First-principles data

Task: estimate the GGA-PBEsol result for TaNb3 (Cmcm).
Answer: lowest Γ-point phonon frequency excluding acoustic modes (imaginary reported as negative) 98.55 cm⁻¹, electron-phonon interaction constant lambda 1.181 and 300 K electron mean free path 2.663 nm

Q: What does PET-MAD-S 1.6 (machine-learned potential) give for Na$_{3}$ClF$_{2}$ (No. 164)?
A: The lowest Γ-point phonon frequency excluding acoustic modes (imaginary reported as negative) is 114.0 cm⁻¹.

Q: What does GGA-PBEsol give for CdZnCuMgSe$_{4}$ (No. 82)?
A: The lowest Γ-point phonon frequency excluding acoustic modes (imaginary reported as negative) is 57.30 cm⁻¹.

Task: estimate the GGA-PBEsol result for ordered In$_{0.75}$Al$_{0.25}$Sb$_{0.75}$As$_{0.25}$ (No. 8) (-1% uniaxial strain along [100]).
Answer: lowest Γ-point phonon frequency excluding acoustic modes (imaginary reported as negative) 42.41 cm⁻¹

Q: What does DFT-LDA give for ordered Cd$_{0.75}$Hg$_{0.25}$Se$_{0.25}$Te$_{0.75}$ (No. 160)?
A: The lowest Γ-point phonon frequency excluding acoustic modes (imaginary reported as negative) is 20.44 cm⁻¹.

Task: estimate the GGA-PBEsol result for Sc2SeTe (R3m).
Answer: lowest Γ-point phonon frequency excluding acoustic modes (imaginary reported as negative) 125.7 cm⁻¹, ρ$_{ab}$ (phonon-limited, 300 K) 52.26 μΩ·cm, 300 K lattice-scattering resistivity along c 83.19 μΩ·cm, electron-phonon interaction constant lambda 0.331 and 300 K electron mean free path 4.068 nm

Task: estimate the HSE06 hybrid DFT result for Zn$_{2}$Pd$_{2}$La$_{4}$BC (No. 139).
Answer: lowest Γ-point phonon frequency excluding acoustic modes (imaginary reported as negative) 10.40 cm⁻¹

Task: estimate the PET-MAD-S 1.6 (machine-learned potential) result for InTa$_{3}$ (No. 123) (-2.4% biaxial strain in the (100) plane).
Answer: lowest Γ-point phonon frequency excluding acoustic modes (imaginary reported as negative) 103.5 cm⁻¹

Q: What does PET-MAD-S 1.6+D3(BJ) (machine-learned potential) give for HgCuAgGeSe$_{4}$ (No. 82) (-0.5% biaxial strain in the (100) plane)?
A: The lowest Γ-point phonon frequency excluding acoustic modes (imaginary reported as negative) is 19.53 cm⁻¹.

Task: estimate the PET-OMat-S (machine-learned potential) result for AlGa$_{2}$Mn$_{3}$ (No. 65) (+3% shear strain between [010] and [001]).
Answer: lowest Γ-point phonon frequency excluding acoustic modes (imaginary reported as negative) 147.7 cm⁻¹

Task: estimate the r2SCAN meta-GGA result for In2Ga2N3Sb (R3m) (at 8 GPa).
Answer: lowest Γ-point phonon frequency excluding acoustic modes (imaginary reported as negative) 24.73 cm⁻¹

Task: estimate the PET-OMAD-S (machine-learned potential) result for Pd$_{2}$GeSb (No. 26).
Answer: lowest Γ-point phonon frequency excluding acoustic modes (imaginary reported as negative) 68.91 cm⁻¹

Q: What does HSE06 hybrid DFT give for CsNaCrCl6 (P312) (remark: doubtful: the run may have ended in a false, metastable or unconverged electronic or spin state)?
A: The lowest Γ-point phonon frequency excluding acoustic modes (imaginary reported as negative) is -145.9 cm⁻¹.

In the lab, unstrained Li2O (Fm-3m) shows an electronic permittivity of 2.68 (infrared reflectivity). In the lab, unstrained Li2O (cubic, Fm-3m) shows a refractive index of 1.644 (at 589 nm, 298 K).
Q: What does GGA-PBEsol give for Li2O (Fm-3m) (+3% uniaxial strain along [001])?
A: The lowest Γ-point phonon frequency excluding acoustic modes (imaginary reported as negative) is 421.4 cm⁻¹, the ε$_{∞}$ (isotropic average) is 2.954, the isotropically averaged refractive index n(λ → ∞) is 1.719 and the linear birefringence (e-ray index minus o-ray index) is -0.004.

Task: estimate the GGA-PBEsol result for CuScO2 (Pna21) (on the lattice of CuGaO2).
Answer: lowest Γ-point phonon frequency excluding acoustic modes (imaginary reported as negative) 47.53 cm⁻¹

Q: What does rVV10 give for ordered Hf$_{3}$Te$_{0.5}$Se$_{1.5}$ (No. 38) (+1.5% biaxial strain in the (001) plane, other dimensions held)?
A: The lowest Γ-point phonon frequency excluding acoustic modes (imaginary reported as negative) is 61.81 cm⁻¹.

Q: What does r2SCAN meta-GGA give for AgCuMgSiSe4 (I-4)?
A: The lowest Γ-point phonon frequency excluding acoustic modes (imaginary reported as negative) is 47.13 cm⁻¹.

Q: What does GGA-PBEsol give for PbMgSSe (No. 123) (on the lattice of MgCdSSe)?
A: The lowest Γ-point phonon frequency excluding acoustic modes (imaginary reported as negative) is 68.36 cm⁻¹.

Task: estimate the r2SCAN meta-GGA result for LiK$_{3}$Cs$_{2}$F$_{6}$ (No. 5).
Answer: lowest Γ-point phonon frequency excluding acoustic modes (imaginary reported as negative) -124.5 cm⁻¹, ε$_{∞}$ (isotropic average) 2.074 and isotropically averaged refractive index n(λ → ∞) 1.440

Q: What does PET-OMat-S (machine-learned potential) give for ordered Zn$_{0.25}$Hg$_{0.75}$Te$_{0.25}$Se$_{0.75}$ (No. 8)?
A: The lowest Γ-point phonon frequency excluding acoustic modes (imaginary reported as negative) is 22.81 cm⁻¹.

Task: estimate the HSE06 hybrid DFT result for TaMo5 (Cmmm) (+1% biaxial strain in the (001) plane).
Answer: lowest Γ-point phonon frequency excluding acoustic modes (imaginary reported as negative) 160.3 cm⁻¹

Task: estimate the DFT-LDA result for SnAlAg (No. 216).
Answer: lowest Γ-point phonon frequency excluding acoustic modes (imaginary reported as negative) 152.0 cm⁻¹

Task: estimate the PET-OMat-S (machine-learned potential) result for Ga$_{3}$CuNi$_{2}$ (No. 164) (on the lattice of Ni2CuAl3).
Answer: lowest Γ-point phonon frequency excluding acoustic modes (imaginary reported as negative) 91.42 cm⁻¹

Q: What does SevenNet-l3i5 (machine-learned potential) give for Sn$_{3}$SbO$_{4}$F$_{3}$ (No. 146)?
A: The lowest Γ-point phonon frequency excluding acoustic modes (imaginary reported as negative) is 55.06 cm⁻¹.

Task: estimate the r2SCAN meta-GGA result for M'-type TaGdO$_{4}$ (+4.5% shear strain between [010] and [100]).
Answer: lowest Γ-point phonon frequency excluding acoustic modes (imaginary reported as negative) 105.0 cm⁻¹

Q: What does GGA-PBEsol give for Mg2Pb3S3Se2 (R-3m) (+1% biaxial strain in the (10-10) plane)?
A: The lowest Γ-point phonon frequency excluding acoustic modes (imaginary reported as negative) is 34.78 cm⁻¹.

Q: What does DFT-LDA give for ordered Hg$_{0.2}$Cd$_{0.8}$Se$_{0.8}$Te$_{0.2}$ (No. 44)?
A: The lowest Γ-point phonon frequency excluding acoustic modes (imaginary reported as negative) is 25.83 cm⁻¹.

Q: What does HSE06 hybrid DFT give for cubic CaSiO$_{3}$ perovskite (No. 221) (+2% uniaxial strain along [001])?
A: The lowest Γ-point phonon frequency excluding acoustic modes (imaginary reported as negative) is 210.5 cm⁻¹.

Q: What does PET-OMat-S (machine-learned potential) give for W2IrRh (P4/mmm)?
A: The lowest Γ-point phonon frequency excluding acoustic modes (imaginary reported as negative) is 108.6 cm⁻¹.

Q: What does MACE-MPA-0 (machine-learned potential) give for LaAuO2 (R-3m) (+1.5% biaxial strain in the (0001) plane, other dimensions held)?
A: The lowest Γ-point phonon frequency excluding acoustic modes (imaginary reported as negative) is 73.86 cm⁻¹.

Q: What does r2SCAN meta-GGA give for RhFe$_{2}$Mn (No. 139) (remark: doubtful: it relaxed to a cell whose proportions differ from the given one's by over 8%)?
A: The lowest Γ-point phonon frequency excluding acoustic modes (imaginary reported as negative) is 136.9 cm⁻¹.

Task: estimate the r2SCAN meta-GGA result for ZnCuIrSr (No. 160) (-1% uniaxial strain along [1-100]).
Answer: lowest Γ-point phonon frequency excluding acoustic modes (imaginary reported as negative) 62.66 cm⁻¹